Simulation summary

Within PBEsol, B19 TiPt in #51 ([010] axis strained uniaxially by +1.5%) is found to have a volume of 15.2 Å3/atom. As measured, unstrained TiPt (Pm-3m) has a volume of 16.26 Å³/atom (diffraction).